## ordered Mg<sub>0.5</sub>Cd<sub>0.5</sub>S (R-3m), aluminum substituting for cadmium (Al<sub>Cd</sub>), sublattice concentration 1/7
r2SCAN results
ΔE<sub>sub</sub>: 0.3 eV

## In<sub>2</sub>H<sub>2</sub>Cl<sub>3</sub>F (Fmmm)
PBEsol results
mean atomic volume: 22 A^3/atom

## ZnTe (zinc telluride), (110)-oriented surface, 6.6 Å thick
HSEsol results
conduction band minimum below the vacuum level: 3.5 eV
experiment: ZnTe (zincblende, F-43m): electron affinity 3.53 eV (300 K)

## TaNbO<sub>5</sub>(010) (Cm), 5.8 Å thick
SevenNet-l3i5 (machine-learned potential) results
surface energy: 0.6 J m-2

## CaBi<sub>2</sub>(001) (Cmcm), 9.1 Å thick
PBEsol results
surface energy: 0.6 J m-2

## spodumene (LiAlSi<sub>2</sub>O<sub>6</sub>)
PBE results
crystal density: 3.071 g/cm3
average nearest-neighbor distance: 1.695 Å
lattice parameter along the a axis: 9.634 Å
lattice constant b: 8.469 Å
unit-cell parameter c: 5.274 Å
conventional unit-cell parameter β: 110.7 deg
experiment: density 3.18 g/cm³ (spodumene, single crystal), a = 5.22, b = 8.395, c = 9.099 Å (monoclinic pyroxene (alpha-spodumene), single crystal, 294 K, I2/a setting, single-crystal X-ray diffraction, on the paper's own axes)

## Fe<sub>2</sub>PtPd(110) (Pmmm), 8.8 Å thick
PBE results
average nearest-neighbor distance: 2.630 Å
film thickness measured between the outermost atomic centers: 6.625 Å
closest atom–atom distance: 2.611 Å

## beta-magnesium dichloride, ultrathin sheet, 2-layer slab
LDA results
conduction band minimum below the vacuum level: 2.9 eV